Calculated properties

Within r²SCAN, orthorhombic Au5 Pt1 (Cmmm, #65) (-2.4% equibiaxial strain in (100)) is found to have a lowest zone-centre optic mode frequency (negative when imaginary) of 65.80 1/cm. Within RPA@r2SCAN, tetragonal rubidium tetrafluoroaluminate (P4/mmm, #123) is found to have an E_form of -3.63 eV per atom. rhombohedral ordered In0.5Al0.5P0.5Sb0.5 (R3m, #160) was studied in GGA-PBEsol, where its average volume per atom equals 27.2 Å3/atom. orthorhombic C2 Ir1 La1 (Cmcm, #63) was studied in rMS-RPBEl (remark: doubtful: it includes the strain energy of another functional's geometry), where its E_form equals -0.31 eV per atom. trigonal Ge7 Si1 Sn4 (P3m1, #156) (-1% equibiaxial strain in (0001)) was studied in GFN1-xTB (tight binding), where its energy relative to the unstrained structure equals 1.825 meV per atom and its average in-plane stress (σ_xx + σ_yy)/2 (tensile > 0) equals -1.027 GPa. In the lab, Sn (I41/amd) shows a volume of 27.06 Å³/atom (298 K, diffraction). β-tin (I41/amd, #141) was studied in LDA, where its average volume per atom equals 26.7 Å3/atom. zinc-blende beryllium selenide (F-43m, #216) (+2.4% equibiaxial strain in (111)) was studied in r²SCAN, where its average volume per atom equals 17.9 Å3/atom. rhombohedral As6 In7 P1 (R3m, #160) (+2% [11-20] uniaxial strain) was studied in SevenNet-0+D3(BJ) (machine-learned potential), where its average volume per atom equals 28.1 Å3/atom. Within r²SCAN, trigonal As6 Ga1 In5 (P3m1, #156) is found to have a lowest zone-centre optic mode frequency (negative when imaginary) of 29.33 1/cm, an average lattice thermal conductivity at room temperature of 16.34 W m⁻¹ K⁻¹, a lattice contribution to the thermal conductivity normal to the c axis at room temperature of 17.45 W m⁻¹ K⁻¹ and an average κ_L at room temperature (isotopically pure) of 16.39 W m⁻¹ K⁻¹. monoclinic B2 Pb1 S3 Se1 (C2, #5) was studied in AFQMC, where its energy of cohesion equals 4.357 eV per atom. Within GGA-PBEsol, cubic Ag1 In1 La1 Sr1 (F-43m, #216) is found to have an electron-phonon resistivity at 300 K of 50.1 μΩ·cm. tetragonal Ag1 Pd2 Sn1 (P4/mmm, #123) was studied in PET-OMAD-S (machine-learned potential) (remark: doubtful: the cell and its end members may not have kept one structure), where its energy of mixing ΔE_mix (reference states: Pd3Sn and Ag3Sn, both in space group Pm-3m) equals 11.81 meV per atom.